Within DFT-PBEsol, LiCuSO4 (I-4) is found to have a shear modulus (VRH average) of 14.51 GPa, an aggregate Young's modulus Y (VRH) of 40.02 GPa, an elastic stiffness coefficient c$_{11}$ of 67.91 GPa, an elastic stiffness coefficient c$_{12}$ of 39.08 GPa and an elastic stiffness coefficient c$_{13}$ of 55.21 GPa.
Within HSE06+D3, Bi2Se2Te (R3m) (+1% biaxial strain in the (0001) plane) is found to have a perpendicular strain ε$_⊥$ along the (0001) normal of -1.049 %.
tungsten diarsenide (Cmc2$_1$, #36) was studied in LAK, where its calculated energy band gap equals 0.00 eV.
LiZrIrSn (P-43m) was studied in DFT (r2SCAN), where its calculated energy band gap equals 0.00 eV.
Within DFT-PBEsol, bismuth-IV (-3% uniaxial strain along [010]) is found to have a cell parameter a of 11.51 Å, a unit-cell parameter b of 6.460 Å, a c-axis length of 6.582 Å, a theoretical density of 11.34 g cm⁻³, a ⟨d$_{NN}$⟩ of 3.284 Å and a minimum first-shell coordination distance d$_{min}$ of Bi of 3.230 Å. Experimentally, Bi (Cmce) has a = 4.53, c = 4.87 Å (film, 1 layer, 295 K, STM, on the paper's own axes). Experimentally, unstrained Bi (A7, R-3m) has a density of 9.8 g/cm³ (293 K).
Within DFT (r2SCAN), Ni$_6$CoSi$_7$ (P4/mmm, #123) (remark: doubtful: it includes the strain energy of another functional's geometry) is found to have a formation energy per atom of -0.26 eV/atom.
Cd$_2$Mg$_3$S$_3$Se$_2$ (Imm2, #44) (+1.6% biaxial strain in the (010) plane, other dimensions held) was studied in DFT (r2SCAN), where its E$_{strained}$ − E$_{unstrained}$ equals 4.606 meV per atom and its ⟨σ$_∥$⟩ (tension positive) equals 1.931 GPa.
Within DFT (r2SCAN), Ca$_2$Y$_4$Au$_4$ZnAgIn$_6$ (Imm2, #44) is found to have a formation energy per atom of -0.74 eV/atom.
Within DFT (r2SCAN), B11 TiAu (P4/nmm, #129) (+1.6% uniaxial strain along [001]) is found to have an average lateral strain of -0.628 %.
TiVWCo9 (R3m) was studied in PET-OMat-S (machine-learned potential), where its lowest zone-center optical phonon frequency (negative if imaginary) equals 118.4 cm-1.
Within DFT-PBEsol, Zr$_3$PO (R3c, #161) (R3 order with 100% unlike pairs) is found to have a calculated energy band gap of 0.00 eV.
Within DFT (r2SCAN), CuPS3 (P42/mnm) (at 3 GPa) is found to have a volume of 19.2 A^3/atom.